Simulation summary

| Crystal | Space group | Case | Theory | Result | experiment |
|---|---|---|---|---|---|
| lithium oxide Li2O | I4_1/amd, No. 141 | (101) facet | DFT (r2SCAN) | ionization potential 3.83 eV | - |
| sodium niobium selenide Na2NbSe3 | C2/m, No. 12 | - | r²SCAN+rVV10 | net magnetic moment 0.00 μB per atom | - |
| yttrium scandium oxide YSc7O8 | Fm-3m, No. 225 | - | DFT (r2SCAN) | shear modulus 104 GPa; Young's modulus 264 GPa | - |
| rock-salt MgS | Fm-3m | - | DFT (r2SCAN) | density 2.66 g/cm³; energy above competing phases -842 meV/atom; cohesive energy 4.01 eV/atom | density 2.68 g/cm³ (cubic, 298 K), cohesive energy 185 kcal/mol (six-coordinate structure) |
| lead mercury gold oxide PbHg3Au8O16 | P-4, No. 81 | - | r²SCAN+rVV10 | formation energy -0.41 eV per atom | - |
| thallium yttrium oxide TlYO3 | Ibca, No. 73 | - | DFT (r2SCAN) | volume 15.0 Å³ per atom | - |
| CdF2 | P42/mnm | - | hybrid DFT (HSE06) | calculated band gap 4.97 eV | CdF2 (cubic fluorite, Fm-3m): band gap 8.0 eV |
| InSbTe3 | P21/m | - | r²SCAN+rVV10 | volume 32.2 Å³ per atom | - |
| MnMo2O4 | Fd-3m | - | r²SCAN+U | formation energy -1.98 eV per atom | - |
| Sr2BC3O5N3 | R3, No. 146 | - | hybrid DFT (HSE06) | volume 12.4 Å³ per atom | - |
| ThPo4Te | Cmcm, No. 63 | - | r²SCAN+D4 | volume 41.6 Å³ per atom | - |
| LiScSeS | P3m1 | temperature: 300, grain: 20 | Boltzmann equation in PET-MAD, on a structure that the potential relaxed and DFT didn't | share of the lattice thermal conductivity that is tunnelling between modes at 300 K by the Boltzmann equation in a learned potential 0.97 %; share of the heat-carrying phonons' scattering that is by four-phonon collisions at 300 K by the Boltzmann equation in a learned potential 6.3 %; free path beyond which half of the heat is carried at 300 K by the Boltzmann equation in a learned potential 46.1 nm; lattice thermal conductivity along a at 300 K by the Boltzmann equation in a learned potential 11.83 W/(m K); lattice thermal conductivity along b at 300 K by the Boltzmann equation in a learned potential 11.83 W/(m K); lattice thermal conductivity along c at 300 K by the Boltzmann equation in a learned potential 6.29 W/(m K) | - |
| RbCuTe2Se2 | P2_12_12_1, No. 19 | - | DFT (r2SCAN) | net magnetic moment 0.00 μB per atom | - |
| zinc aluminum zirconium nitride ZnAl2Zr7N11 | P31m, No. 157 | wavelength: 555, thickness: 200 | DFT (r2SCAN) | yellowness b* -8; chroma C* 10; share of sunlight that a flat surface absorbs 60 %; transmittance of daylight through a film 200 nm thick 4 %; width of the hyperbolic range of photon energy 0.00 eV; contrast of the reflectance between polarisations at 555 nm 1 points | - |
| lithium tin sulfide Li2SnS3 | C2/m, No. 12 | - | hybrid DFT (HSE06) | calculated least direct gap 2.53 eV | Li2SnS3 (C2/c): band gap 2.38 eV |
| beryllium tantalum telluride BeTaTe | Cmcm, No. 63 | - | isotropic Eliashberg theory in r²SCAN | superconducting temperature by isotropic Eliashberg theory in r2SCAN 5.0 K | - |